DFT results

Crystal & Symmetry & Case & Functional & Remark & Calculated band gap [eV] & measured \\
\hline
ZrNiSi4 & R-3m, no. 166 & - & r²SCAN & - & 0.00 & - \\
Hf3Cu & P4/mmm, no. 123 & keeping the Hf3Pd lattice & HSE06 & - & 0.00 & - \\
PNO2F6 & Cmmm, no. 65 & at a pressure of 1.5 GPa & HSE06+D3 & - & 5.46 & - \\
cesium hexabromotungstate(IV) & Fm-3m, no. 225 & - & LDA & doubtful: a missing or small moment may come from starting with too little spin, or none & 0.00 & - \\
Ti5Pd & Cmmm, no. 65 & [100] axis strained uniaxially by +2% & HSE06 & - & 0.00 & - \\
Al4N3P & Cm, no. 8 & - & MN12-L & - & 1.13 & - \\
ordered Mg0.5Zn0.5Se & I-42d, no. 122 & - & HSE06 & - & 3.03 & - \\
Y2CoNiB2N2 & P-4m2 & - & vdW-DF-cx & - & 0.00 & - \\
Tl3NbO4 & Imm2, no. 44 & - & RS-DDH & - & 3.80 & - \\
BaMg3SnN4 & Cm, no. 8 & - & DD-r2SCANH & - & 2.81 & - \\
W2AlSi3 & P4mm, no. 99 & - & HSE06 & - & 0.00 & - \\
Mg3Zn2Sn & P4/mmm, no. 123 & - & HISS & - & 0.00 & - \\
IrPtCuAl & Pmmm, no. 47 & - & r²SCAN & - & 0.00 & - \\
Ta2O5 & C2/m & at 6 GPa & B1WC & - & 3.44 & Ta2O5 (Amm2) at ambient pressure: band gap = 4.0 eV (powder, diffuse reflectance) \\
W3MoO8 & Pmm2 & - & MN15 & - & 2.72 & - \\
LiNbO3-type zinc metagermanate & R3c, no. 161 & sheared by +3.6% between the [1-100] and [11-20] axes & LDA & - & 1.78 & - \\
4H-ZnS & P63mc & at 7.5 GPa & GW (G0W0@HSE06) & - & 4.28 & ZnS (4H, P63mc) at ambient pressure: band gap = 3.85 eV \\
SnGe4C & I-4m2 & at 1 GPa & LDA & - & 0.00 & - \\
Ba2Ca4HfO8 & I4/mmm, no. 139 & - & PBEsol & - & 2.80 & - \\
ZnAl3 & P-6m2, no. 187 & - & HSE06 & - & 0.00 & - \\
BaHfSe3 & R-3c, no. 167 & keeping the BaHfS3 lattice & SOGGA11-X & - & 2.74 & - \\
Cu2GeSTe2 & Imm2, no. 44 & uniaxial [001] strain of +3%, laterally clamped & r²SCAN & - & 0.00 & - \\
ordered Sn0.25Si0.75 & P3m1, no. 156 & [0001] axis strained uniaxially by -1% & vdW-DF-cx & - & 0.00 & - \\
Pb5SnS4Se2 & P-3m1, no. 164 & - & HSE06 & - & 0.59 & - \\
nickel perrhenate & P-3m1, no. 164 & (0001) biaxial strain, ε = +2% & PBEsol & - & 1.52 & - \\
SrMg2Sb2 & I4/mmm, no. 139 & - & HSE06 & - & 0.66 & - \\
ordered Cd0.8Zn0.2Te & Imm2, no. 44 & - & r2SCAN+D4 & - & 1.22 & Cd0.8Zn0.2Te (alloy, F-43m): band gap = 1.57 eV (300 K, optical transmission cut-on) \\
ordered Mg0.75Cd0.25S & P-43m, no. 215 & - & DD-r2SCANH & - & 4.74 & - \\
CaTiPt2In & I-4m2, no. 119 & - & HSE06 & - & 0.00 & - \\
ScCd2 & P6/mmm, no. 191 & - & HSE12s & - & 0.00 & - \\
Ti4WRu3 & I4/mmm & - & HSE06 & - & 0.00 & - \\
Rb3CrO3F3 & R3, no. 146 & - & TASK & - & 3.10 & - \\